Computed values

BLYP gives monoclinic TaLiNa₂O₄ (space group Cm) (remark: doubtful: the cell and its end members may not have kept one structure) a mixing enthalpy with respect to C2/m Li₃TaO₄ and C2/m Na₃TaO₄ of 17.46 meV/atom. DFT (PBEsol) gives cubic In₂BaO₄ (space group Fd3̄m) (remark: doubtful) a direction-averaged hole mass mh (harmonic mean) of 4.742 m_0. SCAN+rVV10 predicts that Cu2O (space group Pn-3m) (-1.5% biaxial strain in the (111) plane) has a cell volume per atom of 12.7 A^3/atom. Experiment gives unstrained Cu2O (Pn-3m) a volume of 12.96 Å³/atom (diffraction). r2SCAN meta-GGA predicts that Nb2Mn3Si (space group R-3m) has an electronic DOS in a window of about ±0.2 eV centered on the Fermi energy of 0.799 states/eV per atom, a spin polarisation near the Fermi level of -2.21 % and a max. atomic spin moment ms of 1.946 μ_B.